Within DFT-r2SCAN, ordered Mg0.25Cd0.75S (Amm2) is found to have an atomic volume of 25 Å^3/atom.
Within DFT-PBE, zinc-blende ZnTe (-1.5% (001) biaxial strain) is found to have an energy relative to the unstrained structure of 3.261 meV per atom and an average in-plane normal stress (+ tensile, − compressive) of -0.954 GPa.
Measurements on unstrained HfS2 (P-3m1) find a band gap of 1.9 eV. Within GW (G0W0 from LDA), 1T-HfS2 (P-3m1) (+2% uniaxial strain along [1-100], other dimensions held) (remark: doubtful: the step to a band edge, which was taken from another method's bands, may not hold here) is found to have a calculated band gap of 1.9 eV.
Within AM05, Mg2GeSnO6 (Cc) (+1% (100) biaxial strain) is found to have a calculated direct band gap of 2.278 eV.
Ga3P2As (P3m1) (+3.6% shear strain between [1-100] and [0001]) was studied in DFT-PBEsol, where its electron band mass equals 0.18 m₀.
PbSiGe2 (P3m1) (-1% (11-20) biaxial strain) was studied in DFT-PBE, where its atomic volume equals 27 Å^3/atom.
Within DFT-PBEsol, MgZnTe2 (R-3m) is found to have an atomic volume of 24 Å^3/atom.
In4Si3O12 (I-43d) was studied in DFT (LDA), where its atomic volume equals 12 Å^3/atom.
In the lab, SiC (3-layer polytype, F-43m) shows a highest zone-centre phonon of 795 cm⁻¹ (Raman). Within DFT-PBE, 6H-carborundum (P63mc (form 2) before relaxation) (remark: without LO-TO splitting) is found to have an ω_max(Γ) of 919 cm⁻¹.
WGeSi (Cmcm) (-1% (010) biaxial strain) was studied in DFT-PBEsol (remark: doubtful), where its average DOS within approximately ±0.2 eV of the Fermi level equals 0.162 states/eV per atom.
Ga3NPAs (Imm2) was studied in PET-MAD-S 1.6 (machine-learned potential), where its atomic volume equals 18 Å^3/atom.
When Cu2WO4 (P1) is measured, the band gap is 1.97 eV (powder, diffuse reflectance). Cu2WO4 (Fd-3m) was studied in LDA+U, where its calculated direct band gap equals 1.786 eV.
Within PBE0@PBE, Sn2CdMgO6 (R3) is found to have a calculated direct band gap of 4.138 eV.
Within DFT-PBEsol, WC-type chromium monocarbide (-3% equibiaxial strain in (0001), other strain components zero) is found to have a minimum optical phonon frequency ω_min at the Γ point (imaginary modes negative) of 652.0 cm⁻¹.
Within DFT-PBEsol, AlGaO3 (Cm) (-0.75% (100) biaxial strain) is found to have a hole conductivity effective mass (directional harmonic mean) of 3.229 m₀, an energy relative to the unstrained structure of 1.052 meV per atom and an average in-plane normal stress (+ tensile, − compressive) of -2.034 GPa.
Within SCAN, Sn3HfO8 (I-42m) (remark: doubtful: it includes the strain energy of another functional's geometry) is found to have an enthalpy of formation of -2.3 eV/atom.
Within GFN1-xTB (tight binding), Ti6CN5 (P2/m) (-1.5% uniaxial deformation along [010]) is found to have an atomic volume of 9 Å^3/atom.
In2MgSbP (P63mc) was studied in PBE+D3, where its average DOS within approximately ±0.2 eV of the Fermi level equals 0.217 states/eV per atom.
hexagonal indium zinc sulfide (P63mc) (-1% uniaxial deformation along [1-100]) was studied in PBE+D3(BJ), where its minimum optical phonon frequency ω_min at the Γ point (imaginary modes negative) equals 17.64 cm⁻¹.
Within optB88-vdW, CdO (P63/mmc) is found to have an energy difference ΔE with respect to the zincblende phase of 319.7 meV per atom.
Si3GeC2 (Cc) (-2.4% biaxial strain in the (001) plane) was studied in DFT-r2SCAN, where its calculated direct band gap equals 0.342 eV.
Within DFT-r2SCAN, magnesium tin nitride (MgSnN2) (P3m1) is found to have an enthalpy of formation of -0.4 eV/atom.
Within DFT-PBEsol, a two-dimensional crystal of stannous oxide (SnO) is found to have a hole conductivity effective mass (directional harmonic mean) of 0.890 m₀.
Within DFT-PBEsol, cuprite-type aurous oxide is found to have a GH of 2.42 GPa, an isotropic Young's modulus in the Voigt–Reuss–Hill (VRH) scheme of 7.20 GPa, a C11 of 123.2 GPa, a C12 of 116.9 GPa, a C44 of 2.02 GPa and a νH of 0.490.